Computed values

Calculations on B₃As₂Sb (No. 44) (+2.4% (010) biaxial strain) with HSE06 yield a calculated Eg (direct) of 2.011 eV.

Calculations on ZrFe₄Au intermetallic (No. 216) (-1% (001) biaxial strain) with PBEsol (remark: without LO-TO splitting) yield a highest phonon wavenumber at q = 0 (without LO–TO splitting) of 326 cm^-1.

Calculations on the magnesium vanadium sulfide MgV₂S₆ (No. 12) (+3% biaxial strain in (001), no Poisson relaxation) with r2SCAN yield a strain energy of 9.202 meV atom⁻¹ and an average in-plane stress (σxx + σyy)/2 (tensile > 0) of 1.962 GPa.

Calculations on Ba₂Ca₂As₂O (No. 139) with LDA yield a calculated Eg (direct) of 0.411 eV.

With HSE06, we obtain for Co2SbAsS2 (P21) (remark: without LO-TO splitting) a highest phonon wavenumber at q = 0 (without LO–TO splitting) of 407 cm^-1.

Calculations on rhombohedral LaAlO3 (R-3c) (-4.5% biaxial strain in the (0001) plane) with MACE-MPA-0 (machine-learned potential) yield a strain energy of 63.46 meV atom⁻¹ and an average in-plane stress (σxx + σyy)/2 (tensile > 0) of -21.28 GPa.

Calculations on the indium gallium phosphide InGa₂P₃ (No. 119) (at 4 gigapascals) with PBEsol yield an average volume per atom of 20.8 Å³ per atom.

Calculations on Au (Fm-3m) (+1.5% biaxial strain in the (111) plane) with HSE06 yield an average volume per atom of 17.7 Å³ per atom. In the lab, unstrained Au (Fm-3m) shows a volume of 16.96 Å³/atom (diffraction).